Computed values

## In2SnGeO6 (R3)
PBEsol results
calculated minimum direct band gap: 1.598 eV

## Cd3S2Te (P3m1)
LDA results
D_calc: 5.451 g/cm3
mean NN distance: 2.542 Å
lattice parameter along the a axis: 4.227 Å
lattice parameter c: 10.41 Å
average nearest-neighbor distance at the 4-coordinate Cd site: 2.600 Å

## LiNbO3 (C2/m)
HSE06@PBE results
calculated band gap: 5.5 eV
experiment: LiNbO3 (R3c): optical gap 3.7 eV (single crystal)

## ZnCdSSe (P3m1), +0.75% isotropic strain within the (0001) plane
TASK results
electron effective mass m*: 0.20 m_0

## Cd2SeTe (P3m1)
PBE0 results
calculated band gap: 1.5 eV

## NbTaO5 (P21/m)
r²SCAN results
calculated band gap: 2.3 eV

## KLaSn2O6 (P4/mmm)
r²SCAN results
electron effective mass m*: 0.24 m_0

## Al6Sb5As (Pm), +1.5% [100] uniaxial strain
HSE06@PBE results
calculated minimum direct band gap: 1.309 eV

## AlInSb2 (P3m1), -1.2% isotropic strain within the (0001) plane
PBE results
ΔE vs. the undeformed cell: 2.917 meV atom⁻¹
average of the two in-plane principal stresses (tension taken as positive): -1.199 GPa

## GaInScN3 (Cm), -1.6% isotropic strain within the (100) plane
LDA results
calculated band gap: 1.4 eV

## cubic lead hafnium oxide, at 4 GPa, starting from Pmmm
PBEsol results
H − H(Pm-3m): 0.00 meV atom⁻¹

## NbSeTe (P3m1)
optB86b-vdW results
calculated band gap: 0.0 eV

## orthorhombic MgSiN2 (Pna21)
PBE results
electron effective mass m*: 0.35 m_0

## HgCaCl3 (R3c)
r²SCAN results
atomic volume: 29 A^3/atom

## Ga2CoTe4 (P-42m)
PET-OMat-S (machine-learned potential) results
VRH shear modulus G: 14.19 GPa
isotropic Young's modulus in the Voigt–Reuss–Hill (VRH) scheme: 36.96 GPa
elastic stiffness constant C11: 42.64 GPa
elastic stiffness constant C12: 25.91 GPa
elastic stiffness constant C13: 25.15 GPa
elastic stiffness constant C33: 42.89 GPa

## Hf4ZrN5 (R-3m), at 6 GPa
rev-vdW-DF2 results
DOS within ~0.2 eV of E_F: 0.292 states/eV per atom

## Ta2Zr (I4/mmm), -1.5% [001] uniaxial strain
EAM (force field) results
remark: without LO-TO splitting
top zone-centre optical mode: 178 cm-1

## γ-Ge3N4 (Fd-3m)
HSE06@PBE results
calculated band gap: 3.1 eV

## BiCuSeO (P4/nmm), -2% biaxial strain in the (110) plane
PBEsol results
calculated minimum direct band gap: 0.404 eV

## Se (elemental selenium) (Pmc21), at 1.5 gigapascals
PBE+D3(BJ) results
atomic volume: 22 A^3/atom
experiment: Se (P21/c) at ambient pressure: volume 29.81 Å³/atom (299 K, diffraction)

## MnCl2 (manganous chloride) (C2/m), +1.2% isotropic strain within the (001) plane
LDA results
maximum local spin moment: 4.268 μ_B
ΔE vs. the undeformed cell: 1.476 meV atom⁻¹
average of the two in-plane principal stresses (tension taken as positive): 0.945 GPa

## Zn4MgO5 (R3m)
MACE-MPA-0 (machine-learned potential) results
atomic volume: 12 A^3/atom

## PdCo2Si6 (Immm)
PBE results
formation energy: -0.4 eV/atom

## GeSiO4 (P21/c), +2.4% biaxial strain in (010), no Poisson relaxation
PBE results
mean NN distance: 1.825 Å
shortest Si–X distance (X in the first shell): 1.794 Å
distance from Si to its farthest first-shell neighbor: 1.903 Å

## PbZnSe2 (R-3m)
PET-OMAD-S (machine-learned potential) results
remark: without LO-TO splitting
top zone-centre optical mode: 160 cm-1

## B1 common salt
PBE results
total (electronic + ionic) dielectric constant: 7
experiment: static permittivity 5.9 (halite, 100 Hz to 10 MHz)

## VNb3C2N2 (R3m)
r²SCAN results
atomic volume: 10 A^3/atom

## SnSeTe, sheet
PBEsol results
remark: doubtful
electron work function: 5.1 eV

## SnMo3Se8 (P-6m2)
rev-vdW-DF2 results
atomic volume: 22 A^3/atom

## B11 AgZr (P4/nmm)
EAM (force field) results
remark: doubtful: it relaxed to a cell whose proportions differ from the given one's by over 8%
atomic volume: 20 A^3/atom
experiment: volume 19.85 Å³/atom (diffraction)

## MoHfN2 (P-6)
PBE results
D_calc: 10.79 g/cm3
mean NN distance: 2.095 Å
lattice parameter along the a axis: 5.255 Å
lattice parameter c: 5.839 Å
mean radius of the first coordination shell around the molybdenum site: 2.125 Å

## TiSiO4 (titanium orthosilicate) (P2)
HSEsol results
calculated band gap: 5.5 eV